Simulation summary

We ran PBEsol on rock-salt rubidium iodide (at 4 GPa) and found that its hole effective mass (harmonic mean over directions) is 0.759 m_e, its elastic modulus C11 is 74.97 GPa, its elastic modulus C12 is 6.50 GPa and its elastic modulus C44 is 0.12 GPa. In the lab, RbI (Fm-3m) shows a C44 of 2.78 GPa (on a single crystal). In the lab, RbI (Fm-3m) at ambient pressure shows a C12 of 3.776 GPa (300 K). In the lab, RbI (rock-salt, Fm-3m) at ambient pressure shows a C11 of 25.6 GPa (single crystal, 300 K).

We ran LDA on CaPb3 (Pm-3m) (remark: doubtful) and found that its DOS within ~0.2 eV of EF is 0.366 states/eV per atom and its average vF is 5.333 10⁵ m/s.

When AlN (aluminium nitride) (+2% biaxial strain in the (0001) plane) is calculated with PET-OMat-S (machine-learned potential), the strain energy is 11.43 meV/atom and the average of the two in-plane principal stresses (tension taken as positive) is 8.283 GPa.

When ScPt2Ga (Fm-3m) is calculated with r²SCAN (remark: without LO-TO splitting), the highest-frequency Γ mode without LO–TO splitting is 246 cm^-1.